Computed values

LaPdSb2 (P4/nmm), on the lattice of UPdSb2 / PBEsol+D3(BJ) / DOS within ~0.4 eV of EF: 0.591 states/eV per atom
NbW3Se5Te3 (P3m1), -1.5% uniaxial strain along [0001] / MGGAC / DOS within ~0.4 eV of EF: 0.220 states/eV per atom
Al7Pt5 (Amm2) / DFT-HSE06 / DOS within ~0.4 eV of EF: 0.276 states/eV per atom
W3TaSe5Te3 (P3m1) / DFT (LDA) / DOS within ~0.4 eV of EF: 0.452 states/eV per atom
Sn2ZnNi9 (P4/mmm) / DFT-r2SCAN / DOS within ~0.4 eV of EF: 0.743 states/eV per atom / DOS spin polarization near EF: -37.99 % / maximum local spin moment: 0.558 μB
Nb2MnS4Se2 (P3m1), treated as non-magnetic / rev-vdW-DF2 / DOS within ~0.4 eV of EF: 0.791 states/eV per atom
manganese silicon telluride (Mn3Si2Te6) (P-31c) / DFT-PBEsol (remark: not the ground state) / DOS within ~0.4 eV of EF: 0.539 states/eV per atom / DOS spin polarization near EF: -10.42 % / maximum local spin moment: 3.971 μB [experiment: ordered moment 4.2 μB (single crystal, for Mn, 4 K, single-crystal neutron diffraction)]
InNbF3 (Pm-3m) / DFT-r2SCAN (remark: doubtful: a missing or small moment may come from starting with too little spin, or none) / DOS within ~0.4 eV of EF: 1.125 states/eV per atom
AuCuBa4Si6 (Fmm2) / DFT-PBEsol / DOS within ~0.4 eV of EF: 0.398 states/eV per atom / arithmetic mean of the Voigt and Reuss shear moduli: 41.56 GPa / E_Hill: 101.7 GPa / VRH Poisson's ratio: 0.224 / polycrystalline longitudinal sound velocity: 4.630 km s⁻¹ / polycrystalline transverse sound velocity: 2.762 km s⁻¹
Ag2LiPt9 (P-3m1), -0.8% equibiaxial strain in (0001) / DFT-PBEsol / DOS within ~0.4 eV of EF: 0.771 states/eV per atom / E_strain: 2.479 meV/atom / average in-plane stress (tensile positive): -3.295 GPa
Pt12NbZrSb2 (I4/mmm) / vdW-DF-cx / DOS within ~0.4 eV of EF: 0.635 states/eV per atom
ordered Ba0.5Sr0.5Ga (P2/m), ordering with P-1 symmetry, 56% of pairs unlike / DFT-PBEsol (remark: doubtful: the cells may differ in a second way, such as a distortion that only some of them made, so their differences needn't come from the stated change) / DOS within ~0.4 eV of EF: 0.773 states/eV per atom / energy per atom referenced to the Cmcm atomic arrangement: -2.637 meV/atom
CuFeSi (Cmcm) / HSEsol / DOS within ~0.4 eV of EF: 0.245 states/eV per atom / maximum local spin moment: 2.633 μB
VCsSe2 (C2/c), FM spin arrangement / AM05 / DOS within ~0.4 eV of EF: 0.601 states/eV per atom / DOS spin polarization near EF: -11.22 % / maximum local spin moment: 0.411 μB
Pb2Rb2KCl8 (P-1) / DFT-r2SCAN (remark: doubtful: the average over energy may be far from the value at the Fermi level itself, and can even change the other way) / DOS within ~0.4 eV of EF: 0.278 states/eV per atom
Mo2CAs (Pmm2) / DFT (LDA) / DOS within ~0.4 eV of EF: 0.473 states/eV per atom
RuIr5Ta2Si4 (I4/mmm) / DFT-r2SCAN / DOS within ~0.4 eV of EF: 0.432 states/eV per atom
NbSe (Cmcm) / DFT-r2SCAN / DOS within ~0.4 eV of EF: 0.686 states/eV per atom / arithmetic mean of the Voigt and Reuss shear moduli: 81.91 GPa / E_Hill: 209.1 GPa / VRH Poisson's ratio: 0.276 / polycrystalline longitudinal sound velocity: 5.751 km s⁻¹ / polycrystalline transverse sound velocity: 3.197 km s⁻¹
TiHf3Se7Te (P3m1), with the lattice vectors of Hf3ZrSe7Te / rev-vdW-DF2 / DOS within ~0.4 eV of EF: 0.240 states/eV per atom
Co2Ti2SiGe (Pm), ordering with Pm symmetry, 58% of pairs unlike / DFT-HSE06 / DOS within ~0.4 eV of EF: 0.500 states/eV per atom
CrPSiO (Pmc21), spins 90° spiral / AM05 / DOS within ~0.4 eV of EF: 0.404 states/eV per atom / maximum local spin moment: 3.142 μB / ΔE relative to the FM-initialised state: -78.17 meV per Cr atom
Fe2MnSi (P42/mmc) / optPBE-vdW / DOS within ~0.4 eV of EF: 0.896 states/eV per atom / DOS spin polarization near EF: 71.68 % / maximum local spin moment: 2.621 μB
Ta7Hf2C6 (P1) / OFR2 / DOS within ~0.4 eV of EF: 0.279 states/eV per atom
Ag8Bi2Sb (C2/m) / DFT-PBEsol / DOS within ~0.4 eV of EF: 0.291 states/eV per atom